PET-OMAD-S (machine-learned potential) run on ZrHf2CN2 (Imm2, orthorhombic) finished: E_f = -1.69 eV atom⁻¹
PET-MAD-S 1.6 (machine-learned potential) run on hexagonal lutetium oxide, uniaxially strained by -0.8% along [0001] finished: cell volume per atom = 12.6 A^3/atom; vs measured: unstrained Lu2O3 (I213): volume 14.02 Å³/atom (diffraction)
EAM (force field) run on D022 tantalum trialuminide (I4/mmm, tetragonal), uniaxially strained by -1% along [001] finished: strain energy E_s = 0.234 meV per atom, longitudinal stress in uniaxial tension (+) or compression (−) = -0.429 GPa
PET-OMat-S (machine-learned potential) run on ScGaCu2Se4 (I-4, tetragonal) finished: K_0 = 60 GPa
DFT-PBEsol run on Cd2CuMn (P4/mmm, tetragonal), (001)-plane biaxial strain: +1.2% finished: total magnetic moment per atom = 0.94 Bohr magnetons per atom
SevenNet-0 (machine-learned potential) run on NiNbSi (P4222, tetragonal) finished: VRH shear modulus G = 26.73 GPa, VRH Young's modulus = 76.60 GPa, frequency of the highest optical mode at Γ in the computed cell = 341.1 cm-1, ΔE relative to the F-43m configuration = 229.0 meV per atom, isotropic Poisson ratio (VRH) = 0.433, longitudinal wave speed c_L in a polycrystal = 5.945 km s⁻¹
PET-OMat-S (machine-learned potential) run on KBiHf2O6 (Amm2), +1.5% biaxial strain in the (100) plane, other dimensions held finished: strain energy E_s = 5.840 meV per atom, mean biaxial stress (tension positive) = 4.106 GPa
PW91 run on TiSiC2 (P3m1, trigonal) (remark: doubtful: it includes the strain energy of another functional's geometry) finished: E_f = -0.20 eV atom⁻¹
GW (G0W0@LDA) run on zinc-blende AlAs (F-43m) finished: calculated energy gap = 1.92 eV; vs measured: band gap 2.16 eV (cubic, indirect)
PET-OMAD-S (machine-learned potential) run on ordered Sn0.25Si0.75 (P3m1, trigonal), uniaxially strained by -1.6% along [11-20] (remark: without LO-TO splitting) finished: highest-frequency Γ mode without LO–TO splitting = 451 cm-1
DFT-r2SCAN run on PdTe2 (P-3m1), on the lattice of NiTe2 finished: calculated energy gap = 0.00 eV; vs measured: unstrained PdTe2 (P-3m1): band gap 0 eV (a metal, no gap)
LAK run on NiPtIr2Si4 (Pm, monoclinic), uniaxially strained by -1.2% along [100] finished: near-Fermi-level density of states (DOS, window half-width ≈ 0.2 eV) = 0.204 states/eV per atom, strain energy E_s = 2.026 meV per atom, longitudinal stress in uniaxial tension (+) or compression (−) = -3.854 GPa
PET-OMat-S (machine-learned potential) run on chalcopyrite ZnSiAs2 (I-42d), -1% biaxial strain in the (001) plane finished: cell volume per atom = 22.0 A^3/atom
DFT-PBE run on Co2PtPdO4 (P2/m, monoclinic), (010)-plane biaxial strain: +0.75% finished: lattice parameter a = 4.995 Å, lattice constant b = 2.835 Å, c = 6.232 Å, density = 9.442 g cm⁻³, average nearest-neighbor distance ⟨d_NN⟩ = 1.943 Å, d_min(Pd–first shell) = 2.034 Å
DFT-PBE run on ordered CdS0.5Se0.5 (P3m1, trigonal) finished: lattice parameter a = 4.279 Å, c = 6.987 Å, density = 5.035 g cm⁻³, average nearest-neighbor distance ⟨d_NN⟩ = 2.593 Å
HSE06@PBE run on CaSi6N8 (Imm2, orthorhombic) finished: calculated min. direct gap = 4.864 eV
DFT-PBE run on NbMo3O8 (P2/m, monoclinic) finished: near-Fermi-level density of states (DOS, window half-width ≈ 0.4 eV) = 0.457 states/eV per atom, spin polarization near the Fermi level = 44.76 %
MACE-MPA-0 (machine-learned potential) run on Fe2MnSi (Fm-3m, cubic), uniaxially strained by +2.4% along [111] finished: cell volume per atom = 11.0 A^3/atom; vs measured: unstrained Fe2MnSi (Fm-3m): volume 10.92 Å³/atom (diffraction)
rVV10 run on NiCl2, sheet finished: total magnetic moment per atom = 0.66 Bohr magnetons per atom
DFT-PBE run on manganese sulfide (MnS) (P63/mmc, hexagonal) finished: lattice parameter a = 3.553 Å, c = 5.937 Å, density = 4.451 g cm⁻³, average nearest-neighbor distance ⟨d_NN⟩ = 2.532 Å, d_min(Mn–first shell) = 2.532 Å, longest Mn–neighbour distance in the first coordination sphere = 2.532 Å; vs measured: MnS (Fm-3m): density 4 g/cm³ (green form)
PET-MAD-S 1.6 (machine-learned potential) run on ordered In0.5Al0.5N (Pna21, orthorhombic) finished: relative energy vs. the Pmc21 polymorph = -22.87 meV per atom
DFT-PBEsol run on ScInZn3O6 (R3m, rhombohedral), uniaxially strained by +3% along [11-20] finished: cell volume per atom = 12.6 A^3/atom
PBE+D3(BJ) run on AsPS3 (C2/m, monoclinic), with the lattice vectors of AsPSe3 finished: average nearest-neighbor distance ⟨d_NN⟩ = 2.271 Å, average distance from the S site to its 3 nearest neighbors = 2.457 Å
DFT-PBEsol run on ordered Zr0.5Ti0.5WSi2 (Pmm2, orthorhombic) finished: E_f = -0.28 eV atom⁻¹
DFT-r2SCAN run on Ge2Si (Imma, orthorhombic) finished: harmonic mean of the directional hole effective masses = 0.127 m0
PET-OMat-S (machine-learned potential) run on CuZr3 (Pm-3m, cubic), uniaxially strained by -1.5% along [111] finished: cell volume per atom = 20.0 A^3/atom
DFT-PBEsol run on potassium fluoride (KF) (Fm-3m, cubic), uniaxially strained by +1% along [001] finished: calculated energy gap = 6.09 eV; vs measured: unstrained KF (NaCl structure, Fm-3m): band gap 11.0 eV (approximate value)
PBE+D3(BJ) run on SnMgO2 (P4mm, tetragonal) finished: cell volume per atom = 17.1 A^3/atom
DFT-PBE run on GeC3 (P-4m2, tetragonal) finished: lattice parameter a = 2.861 Å, c = 4.254 Å, density = 5.180 g cm⁻³, average nearest-neighbor distance ⟨d_NN⟩ = 1.729 Å
SevenNet-l3i5+D3(BJ) (machine-learned potential) run on ordered In0.25Ga0.75Se0.75S0.25 (P3m1, trigonal), (0001)-plane biaxial strain: +2.4% finished: cell volume per atom = 25.8 A^3/atom
DFT-r2SCAN run on TaZr3Si8 (C222, orthorhombic) finished: near-Fermi-level density of states (DOS, window half-width ≈ 0.4 eV) = 0.232 states/eV per atom
DFT-PBE run on VTa3O10 (Pm, monoclinic), uniaxially strained by -1% along [100] finished: strain energy E_s = 1.039 meV per atom, longitudinal stress in uniaxial tension (+) or compression (−) = -2.320 GPa